| compound | symmetry | system | expt. | theory | result |
|---|---|---|---|---|---|
| Nb3Mo7 | C2/m | - | - | PET-MAD-S 1.6 (machine-learned potential) | cell volume per atom 16 Å^3/atom |
| stibivanite (Sb2VO5) | C2/c | spins alternating (001) planes | - | HSEsol | computed Eg^dir 3.429 eV; max. atomic spin moment ms 1.026 Bohr magnetons |
| LaLuCl2Br4 | C2 | - | - | SevenNet-l3i5+D3(BJ) (machine-learned potential) | formation energy -2.2 eV atom⁻¹ |
| NpFe2Si2 | I4/mmm | +1.5% biaxial strain in the (001) plane | - | LDA | computed band gap 0.0 eV |
| CuWS2Se2 | P-3m1 | - | - | rev-vdW-DF2 | cell volume per atom 18 Å^3/atom |
| GaPbIO6 | P312 | - | - | MACE-MPA-0 (machine-learned potential) | formation energy -1.2 eV atom⁻¹ |
| CCdTS | C2 | - | Cu2CdSnS4 (I-42m): band gap = 1.38 eV | TPSSh | computed band gap 0.7 eV |
| yttrium(III) iodide | - | sheet, in the unit cell of NpI3 | - | EV93 | computed Eg^dir 2.272 eV |
| Au5Pd2Zn | I4/mmm | - | - | r²SCAN | cell volume per atom 16 Å^3/atom |
| WTaCo8Al2 | P3m1 | - | - | PET-OMat-S (machine-learned potential) | Hill-averaged shear modulus GH 80.39 GPa; Young's modulus (Voigt–Reuss–Hill average) 211.9 GPa; elastic tensor component C11 325.5 GPa; elastic tensor component C12 136.6 GPa; elastic tensor component C13 121.2 GPa; elastic tensor component C33 337.1 GPa |
| Na3Ag3As2 | R-3m | uniaxial strain ∥ [1-100]: +3.6% | - | PET-OMAD-S (machine-learned potential) | cell volume per atom 23 Å^3/atom |
| half-Heusler YNiSb | - | (001) in-plane biaxial strain of -1.6% | unstrained YNiSb (F-43m): volume = 20.96 Å³/atom (diffraction) | PBEsol | cell volume per atom 20 Å^3/atom |